Th2N2S in P-3m1 was studied in HSE06, where its cell length a equals 4.002 Å, its cell parameter along the c axis equals 6.922 Å, its theoretical density equals 9.065 g/cm³, its mean nearest-neighbor separation equals 2.501 Å and its minimum atomic pair distance r_min equals 2.362 Å. When it is measured, a = 4.008, c = 6.92 Å (X-ray diffraction) and the density is 9.04 g/cm³ (Ce2O2S type, X-ray density, X-ray diffraction). In3AlSb4 in Amm2 was studied in r2SCAN, where its cell length a equals 4.567 Å, its lattice parameter b equals 9.133 Å and its cell parameter along the c axis equals 12.91 Å.